Calculated properties

GW (G0W0 from PBEsol) run on C7H6P2 (P21) finished: calculated energy gap = 4.03 eV
GW (G0W0 from PBEsol) run on C38H22 (P21/c), at 2 GPa finished: calculated E_g^dir = 2.516 eV
DFT (PBEsol) run on SnO2 (I4/m) finished: mean atomic volume = 15.2 Å³ per atom; vs expt.: SnO2 (P42/mnm): volume = 11.92 Å³/atom (diffraction)
r2SCAN meta-GGA run on ScInSi2O7 (Imma), -3% biaxial strain in the (001) plane, other dimensions held (remark: doubtful) finished: harmonic mean of the directional hole effective masses = 1.110 m_0
DFT (PBEsol) run on RbLuTe2 (P63/mmc) finished: Debye temperature from elastic constants = 175.8 K
r2SCAN meta-GGA run on Sr3TiAl2O9 (P-3m1), +3% uniaxial strain along [0001], other dimensions held finished: density of states within about 0.4 eV of the Fermi energy = 0.550 states/eV per atom, E(ε) − E(0) = 9.245 meV/atom, σ_uniaxial (tensile > 0) = 8.932 GPa
r2SCAN meta-GGA run on Ru4PtNi (P3m1) finished: density of states within about 0.2 eV of the Fermi energy = 0.946 states/eV per atom
r2SCAN meta-GGA run on CaCu2Al (R-3m) finished: density of states within about 0.2 eV of the Fermi energy = 0.403 states/eV per atom, average Fermi velocity = 7.845 10⁵ m/s, VRH shear modulus G = 34.58 GPa, Young's modulus (Voigt–Reuss–Hill average) = 87.46 GPa, C11 = 165.8 GPa, C12 = 51.00 GPa
HSE06 hybrid DFT run on CsAuSe2 (P4/mbm), at 2 GPa finished: a-axis lattice constant = 8.118 angstrom, c lattice constant = 3.719 angstrom, ρ = 6.609 g cm⁻³, average nearest-neighbour interatomic distance = 2.764 angstrom, minimum distance from Au to its nearest neighbors = 2.472 angstrom, longest Au bond length in the first coordination shell = 2.472 angstrom
r²SCAN+rVV10 run on Mo4Se3Te5, atomically thin sheet finished: density of states within about 0.2 eV of the Fermi energy = 0.206 states/eV per atom
DFT-LDA run on Zn2PN3 (Cmce) (remark: doubtful: it includes the strain energy of another functional's geometry) finished: formation energy = -0.24 eV/atom
DFT (PBEsol) run on Hf2VS2Se4 (P-3m1), +0.8% uniaxial strain along [0001] finished: density of states within about 0.2 eV of the Fermi energy = 0.230 states/eV per atom, spin polarization ratio near the Fermi energy = 76.84 %, maximum local spin moment = 1.493 μB
optPBE-vdW run on In4AlGa5As8Bi2 (C2), +0.75% shear strain between [010] and [100] finished: E(ε) − E(0) = 0.167 meV/atom, τ_shear = 0.250 GPa
HSE06 hybrid DFT run on tetragonal copper cadmium germanium selenide finished: calculated E_g^dir = 0.873 eV; vs expt.: band gap = 1.29 eV (300 K)
r²SCAN+rVV10 run on CF4 (C2/c) finished: calculated energy gap = 10.35 eV
HSE06 hybrid DFT run on Re5In (Cmmm) finished: calculated energy gap = 0.00 eV